Simulation summary

| compound | symmetry | system | theory | result | observed |
|---|---|---|---|---|---|
| RbCdAs | P4/nmm | - | r²SCAN with spin-orbit coupling | signed inversion gap at the r2SCAN level (positive if normal, negative if inverted) 0.62 eV | - |
| Ta2V3Ga | Cm | - | r2SCAN | volume per atom 15.0 A^3/atom | - |
| KSr₃BiO₆ | C2 | - | r2SCAN | density 5.12 g/cm^3; signed distance to the hull of all other phases (positive above) 80 meV atom⁻¹; cohesive energy Ec 4.52 eV/atom | - |
| delta′-LiAl3 | Pm-3m | - | r2SCAN | K0 70 GPa | - |
| TiP-type zirconium monophosphide | - | - | linear response in PBEsol | dimensionless e-ph coupling constant 0.22 | - |
| NaAlS₂ | C2/c | - | HSE06 | theoretical Eg^dir 4.37 eV | - |
| LiZnPS₄ (lithium zinc thiophosphate) | I4̄ | - | G0W0 with spin-orbit coupling | theoretical VBM–CBM gap 4.57 eV | optical gap 3.38 eV (at an unstated temperature) |
| La₄In₄TeI | P6̄m2 | - | r²SCAN+rVV10 | density 6.59 g/cm^3; cohesive energy Ec 4.19 eV/atom; D(EF) 0.38 per eV per atom | - |
| SmLu | Fd-3m | - | r2SCAN | density 8.64 g/cm^3; D(EF) 1.57 per eV per atom | - |
| KNaAs₂H₄ | C2 | - | r2SCAN | high-frequency dielectric constant ε∞ (r2SCAN) 3.71 | - |
| BaAg₂Tl | Pmma | - | PBEsol | density 8.74 g/cm^3; D(EF) 0.57 per eV per atom | - |
| Sr₂SiSeS₃ | P2₁ | - | r2SCAN | magnetic moment per atom 0.00 μB/atom | - |
| BCN | Amm2 | gap: HSE06, wavelength: 589, thickness: 500 | r²SCAN with independent particles and HSE06's gap | independent-particle electronic dielectric constant 6.88 | - |
| PdPtBe | P4/mmm | element: Pd | r²SCAN, with a core hole | average Pd 3d5/2 core-electron binding energy (CEBE) in the core-hole approach 336.15 eV; site-to-site spread in Pd 3d5/2 binding energy (max − min) 1.82 eV | - |
| Lu₂SnI₂ | P3̄m1 | - | optB86b-vdW | ΔHf -1.00 eV/atom | - |
| CaPdTl | P-62m | - | r2SCAN | magnetic moment per atom 0.00 μB/atom | - |